1. Ba2LaBiO6 (C2/m): r²SCAN calculated least direct gap 2.71 eV; vs experimental value: optical gap = 1.77 eV (monoclinic double perovskite, powder, diffuse reflectance)
2. Y3InO6 (Ia-3): r²SCAN calculated least direct gap 3.06 eV; vs experimental value: Y1.5In0.5O3 (alloy, Ia-3): band gap = 4.7 eV (film, UV-vis transmission)
3. pyrochlore yttrium dititanate: PBE0 calculated least direct gap 5.30 eV, calculated band gap with spin-orbit coupling 5.29 eV, density 5.02 g/cm³, energy above competing phases -6 meV/atom; vs experimental value: density = 5030 kg/m³
4. indium selenochloride (InSeCl) (P21/c): HSE06+D3 calculated least direct gap 2.95 eV, density 4.97 g/cm³, energy above competing phases -15 meV/atom; vs experimental value: InSeCl (CdCl2 type, R-3m): density = 4.52 g/cm³ (experimental density, not X-ray)
5. holmium bismuth sulfide (HoBiS3) (Pnma): HSE06 (remark: 4f levels left out) calculated least direct gap 2.33 eV
6. CaGa2Se4 (Fddd): r²SCANh calculated least direct gap 3.09 eV, calculated band gap with spin-orbit coupling 2.98 eV, density 4.63 g/cm³, energy above competing phases -10 meV/atom; vs experimental value: density = 4.68 g/cm³ (BaIn2Se4 type, directly measured density)
7. calcium zirconium fluoride (Ca2ZrF8) (I-42m): HSE06 calculated least direct gap 8.90 eV, calculated band gap with spin-orbit coupling 8.89 eV
8. kesterite-type ZnAg2GeS4: HSEsol calculated least direct gap 2.12 eV, calculated band gap with spin-orbit coupling 2.11 eV, density 4.78 g/cm³, energy above competing phases -21 meV/atom; vs experimental value: ZnAg2GeS4 (tetragonal): density = 4.6799 g/cm³ (calculated from X-ray lattice parameters); ZnAg2GeS4 (tetragonal, I-42m): band gap = 2.5 eV